Computed values

At the GFN1-xTB (tight binding) level, orthorhombic Zr2NbReS8 (Imm2) ([001] axis strained uniaxially by +0.75%) shows a computed energy band gap of 0.2 eV.
At the r2SCAN+D3(BJ) level, monoclinic C6H4BBrO2 (C2/c) (-0.75% biaxial strain parallel to (001)) shows a mean atomic volume of 12 Å3/atom. In the lab, unstrained C6H4BBrO2 (C2/c) shows a volume of 12.09 Å³/atom (120 K, diffraction).
At the PBEsol+D3(BJ) level, triclinic selenium monosulfide (P1) ((001) plane strained biaxially by +3%, remaining dimensions unchanged) (remark: doubtful) shows a directional harmonic mean hole mass ⟨1/mh*⟩⁻¹ of 0.969 m0.
At the DSH level, HAlSO5 (C2/c) shows a computed minimum direct band gap of 10.90 eV.